{"compound": "Sn2ZrN4", "space_group": "P4122", "method": "r2SCAN+rVV10", "calculated minimum direct band gap [eV]": 1.16}
{"compound": "CdLi4Ge2Te2Se5", "space_group": "P1", "method": "HSE06 hybrid DFT", "calculated minimum direct band gap [eV]": 2.48, "calculated energy gap including spin-orbit interaction [eV]": 2.32}
{"compound": "InAlAs2", "space_group": "P-4m2", "method": "HSE06 hybrid DFT", "calculated minimum direct band gap [eV]": 0.83, "calculated energy gap including spin-orbit interaction [eV]": 0.72}
{"compound": "SrSiB2O6", "space_group": "R-3", "method": "HSE06 hybrid DFT", "calculated minimum direct band gap [eV]": 7.67}
{"compound": "SrAl2C2", "space_group": "P-3m1", "method": "HSEsol", "calculated minimum direct band gap [eV]": 2.08, "mass density [g/cc]": 3.99, "formation energy ΔEcp relative to the most competing phases [meV atom⁻¹]": 24}
{"compound": "CaCdIn(OH)S3", "space_group": "R3m", "method": "HSE06+D3", "calculated minimum direct band gap [eV]": 2.40, "calculated energy gap including spin-orbit interaction [eV]": 2.01, "mass density [g/cc]": 4.52, "formation energy ΔEcp relative to the most competing phases [meV atom⁻¹]": 11}
{"compound": "TaSbO4", "space_group": "P-1", "method": "HSE06 hybrid DFT", "calculated minimum direct band gap [eV]": 3.80, "calculated energy gap including spin-orbit interaction [eV]": 3.70, "observed": "TaSbO4 (phase not stated): band gap 3.7 eV (powder); TaSbO4 (Pna21): band gap 3.7 eV (powder, diffuse reflectance)"}
{"compound": "IrO2H", "space_group": "R-3m", "method": "HSE06 hybrid DFT", "calculated minimum direct band gap [eV]": 3.58, "mass density [g/cc]": 10.07, "formation energy ΔEcp relative to the most competing phases [meV atom⁻¹]": 65}
{"compound": "KIrO2", "space_group": "P63/mmc", "method": "HSE06 hybrid DFT", "calculated minimum direct band gap [eV]": 3.66, "calculated energy gap including spin-orbit interaction [eV]": 3.38}
{"compound": "beta-cristobalite-type GeO2", "space_group": "I-42d", "method": "HSE06 hybrid DFT", "calculated minimum direct band gap [eV]": 6.00, "mass density [g/cc]": 3.50, "formation energy ΔEcp relative to the most competing phases [meV atom⁻¹]": 10, "observed": "GeO2 (rutile, P42/mnm): band gap 4.6 eV, density 6.2777 g/cm³ (298 K, X-ray density)"}
{"compound": "Pt4CaP6", "space_group": "R-3", "method": "HSE06 hybrid DFT", "calculated minimum direct band gap [eV]": 1.41, "calculated energy gap including spin-orbit interaction [eV]": 1.17}
{"compound": "Al2OSe2", "space_group": "R-3m", "method": "HSE06 hybrid DFT", "calculated minimum direct band gap [eV]": 4.29, "calculated energy gap including spin-orbit interaction [eV]": 4.15}